Calculated properties

KB₃H₃ (Fm-3m, No. 225) was studied in r²SCAN, where its formation energy equals -0.35 eV per atom. Within r²SCAN+rVV10, Tl2TeBr6 (I4/m) is found to have a calculated band gap of 2.24 eV. As measured, Tl2TeBr6 (P4/mnc) has an optical gap of 2.06 eV (optical). Within r²SCAN, orthorhombic Cu₂GeSe₃ is found to have a formation energy of -0.29 eV per atom. In experiments on it, the formation enthalpy is -173.9 kJ/mol, or -0.3004 eV/atom (298 K, EMF). Within r²SCAN, Na₂Pd₃Pb₄ (P6/mmm, No. 191) is found to have a density of 8.73 g/cm³, an energy above competing phases of 39 meV/atom and a states at Fermi level of 0.57 per eV per atom. Tl₂ZrS₃ (P2₁/m, No. 11) was studied in rev-vdW-DF2, where its formation energy equals -1.07 eV per atom. Within r²SCAN+U, SrLaFe₂O₆ (C2/m, No. 12) is found to have a formation energy of -2.54 eV per atom. Within r²SCAN, PbB6O4N4 (C2) is found to have a shear modulus of 41 GPa and a Young's modulus of 107 GPa. AlSb (R-3m, No. 166) was studied in GGA-PBE, where its net magnetic moment equals 0.00 μB per atom. Within r²SCAN, Al₂(BO₃)F₃ (P321, No. 150) is found to have a formation energy of -3.37 eV per atom. Within r²SCAN, Cu₂BeSiTe₄ (I-42m, No. 121) is found to have a volume of 25.1 Å³ per atom. Within r²SCAN+rVV10, KVOF3 (Aea2) is found to have a density of 2.80 g/cm³, an energy above competing phases of 70 meV/atom and a cohesive energy of 4.95 eV/atom. Rh₂VGa (Fm-3m, No. 225) was studied in GGA-PBE, where its density equals 9.69 g/cm³, its energy above competing phases equals 46 meV/atom, its cohesive energy equals 5.35 eV/atom and its states at Fermi level equals 1.49 per eV per atom. CsCaThF₇ (Amm2, No. 38) was studied in HSE, where its calculated band gap equals 7.86 eV. matlockite-type SmOCl was studied in r²SCAN+rVV10, where its shear modulus equals 44 GPa and its Young's modulus equals 114 GPa. Within HSE, SbNS₂F₆ (C2/m, No. 12) is found to have a calculated band gap of 3.47 eV. BaRh₃O₆ (Cmcm, No. 63) was studied in r²SCAN+rVV10 (remark: the magnetic order is undecided), where its net magnetic moment equals 0.00 μB per atom.